{"formula": "Yb4SiSe3", "sg": "I4/mmm", "xc": "HSE06", "computed band gap [eV]": 0.00}
{"formula": "MnRhCoGe", "sg": "F-43m", "case": "under uniaxial strain of -2% in the [111] direction", "experiment": "MnRhCoGe (LiMgPdSn-type (Y-type) cubic Heusler, F-43m): saturation moment per atom = 1.225 μB (5 K, vibrating sample magnetometry up to 50 kOe)", "xc": "AM05", "net magnetic moment [μB/atom]": 1.24}
{"formula": "BaPbO2", "sg": "P4/mmm", "case": "at the lattice parameters of BaCaO2", "xc": "HSE06", "bulk modulus [GPa]": 119}
{"formula": "kesterite-type Cu2ZnSnS4", "xc": "PBEsol", "remark": "doubtful: the gap is so narrow that the bands may be crossed or inverted", "computed band gap [eV]": 0.14}
{"formula": "NaLaIn2I6", "sg": "R3", "case": "-4.5% [0001] uniaxial strain, lateral dimensions fixed", "xc": "PET-OMat-S (machine-learned potential)", "energy relative to the unstrained cell [meV/atom]": 4.072, "uniaxial stress, positive in tension [GPa]": -0.633}
{"formula": "C2CuN2Se2", "sg": "C2/m", "case": "at 2 GPa", "xc": "HSE03", "remark": "doubtful", "net magnetic moment [μB/atom]": 0.14}
{"formula": "double perovskite Ba2CdWO6", "sg": "Fm-3m", "xc": "SevenNet-l3i5 (machine-learned potential)", "shear modulus (Hill average) [GPa]": 47.97, "Young's modulus (Hill average) [GPa]": 126.6, "elastic constant C11 [GPa]": 186.4, "elastic constant C12 [GPa]": 81.87, "elastic constant C44 [GPa]": 45.30, "Poisson's ratio (Hill average)": 0.319}
{"formula": "Zr3TiO", "sg": "Pm-3m", "xc": "N12", "remark": "without LO-TO splitting", "highest zone-center phonon frequency [cm-1]": 527}
{"formula": "CeMnFeGe2", "sg": "I-4m2", "xc": "LDA", "largest spin moment on one atom [μB]": 2.036}
{"formula": "Ni2Ag2In5Bi", "sg": "P3m1", "case": "+3% (0001) biaxial strain, out-of-plane dimension fixed", "xc": "r2SCAN", "density of states within about 0.2 eV of the Fermi level [states/eV per atom]": 0.474, "energy relative to the unstrained cell [meV/atom]": 19.31, "mean in-plane stress, positive in tension [GPa]": 4.424}
{"formula": "Cs2NaCoC6N6", "sg": "Fm-3m", "case": "(001)-plane biaxial strain: +3.6%", "xc": "PBEsol", "computed band gap [eV]": 4.38}
{"formula": "Mg5Sc3", "sg": "Cmmm", "xc": "PBEsol", "density of states within about 0.2 eV of the Fermi level [states/eV per atom]": 0.886, "shear modulus (Hill average) [GPa]": 27.24, "Young's modulus (Hill average) [GPa]": 68.75, "Poisson's ratio (Hill average)": 0.262, "longitudinal speed of sound in a polycrystal [km/s]": 5.973, "transverse speed of sound in a polycrystal [km/s]": 3.393}
{"formula": "TaNbVWTe8", "sg": "Cm", "case": "(100)-plane biaxial strain: +3%", "xc": "r²SCAN+rVV10", "density of states within about 0.4 eV of the Fermi level [states/eV per atom]": 0.441, "spin polarisation near the Fermi level [%]": -2.57, "largest spin moment on one atom [μB]": 1.796, "energy relative to the unstrained cell [meV/atom]": 16.87, "mean in-plane stress, positive in tension [GPa]": 3.167}
{"formula": "CsH3Cd2S2O10", "sg": "C2/m", "xc": "r2SCAN", "bulk modulus [GPa]": 34}
{"formula": "ordered Ta0.5Nb0.5O2", "sg": "R3m", "xc": "rVV10", "volume [Å³/atom]": 12.6}
{"formula": "Sr3Ga3Ge2NbO14", "sg": "P321", "xc": "PBEsol", "formation energy [eV/atom]": -2.42}
{"formula": "LaRh2O6", "sg": "P-31m", "case": "(10-10)-plane biaxial strain: +1.2%", "xc": "r2SCAN", "volume [Å³/atom]": 13.5}
{"formula": "Ag2InBi3", "sg": "Amm2", "case": "(001)-plane biaxial strain: +1.5%", "xc": "PET-OMat-S (machine-learned potential)", "remark": "doubtful: it relaxed to a cell whose proportions differ from the given one's by over 8%", "volume [Å³/atom]": 27.8}
{"formula": "Mo2CrN", "sg": "P63/mmc", "xc": "SevenNet-0 (machine-learned potential)", "shear modulus (Hill average) [GPa]": 27.15, "Young's modulus (Hill average) [GPa]": 78.81, "elastic constant C11 [GPa]": 341.6, "elastic constant C12 [GPa]": 290.8, "elastic constant C13 [GPa]": 164.8, "elastic constant C33 [GPa]": 501.5}
{"formula": "ZrCo6Ge4Si2", "sg": "P-6m2", "xc": "LDA", "remark": "doubtful: it includes the strain energy of another functional's geometry", "formation energy [eV/atom]": -0.54}
{"formula": "W2Sn3S2Se8", "sg": "P3m1", "xc": "r²SCAN+rVV10", "volume [Å³/atom]": 23.5}
{"formula": "SrIrPd", "sg": "Imma", "xc": "AM05", "remark": "doubtful: it includes the strain energy of another functional's geometry", "formation energy [eV/atom]": -0.33}
{"formula": "Sr2PdPt5Al4", "sg": "Cmmm", "xc": "r2SCAN", "remark": "doubtful", "density of states within about 0.4 eV of the Fermi level [states/eV per atom]": 0.248}
{"formula": "ordered Ga0.375Al0.625As", "sg": "Cm", "case": "under uniaxial strain of +2.25% in the [001] direction", "xc": "PET-MAD-S 1.6+D3(BJ) (machine-learned potential)", "volume [Å³/atom]": 22.8}
{"formula": "CaAuIn3", "sg": "I4mm", "xc": "SOGGA", "volume [Å³/atom]": 24.4}
{"formula": "Cs2FeBrF6", "sg": "I4/mmm", "case": "+1.2% uniaxial strain along [110]", "xc": "r2SCAN", "volume [Å³/atom]": 20.1}
{"formula": "WAu7", "sg": "Fm-3m", "xc": "PET-OMat-S (machine-learned potential)", "volume [Å³/atom]": 17.7}
{"formula": "Ba2SrUO6", "sg": "Fm-3m", "xc": "r2SCAN", "volume [Å³/atom]": 17.7}
{"formula": "NbMn2Te6", "sg": "C2/m", "case": "at the lattice parameters of NbTi2Te6", "xc": "rVV10", "net magnetic moment [μB/atom]": 0.49}
{"formula": "cubic antiperovskite Sr3SiO", "sg": "Pm-3m", "xc": "r2SCAN", "lattice constant a [Å]": 5.042, "density [g/cm³]": 3.976, "mean distance to the nearest neighbour [Å]": 2.730}
{"formula": "Au2CdGeS4", "sg": "Pmn21", "xc": "PBEsol", "mean electron effective mass [m_e]": 0.43}
{"formula": "Cu7Cd", "sg": "Fm-3m", "case": "under 20 GPa pressure", "xc": "r2SCAN", "lattice constant a [Å]": 7.125, "density [g/cm³]": 10.23, "mean distance to the nearest neighbour [Å]": 2.519, "shortest distance from Cu to its first shell of neighbours [Å]": 2.519, "longest distance from Cu to its first shell of neighbours [Å]": 2.519, "change in volume [%]": -10.13}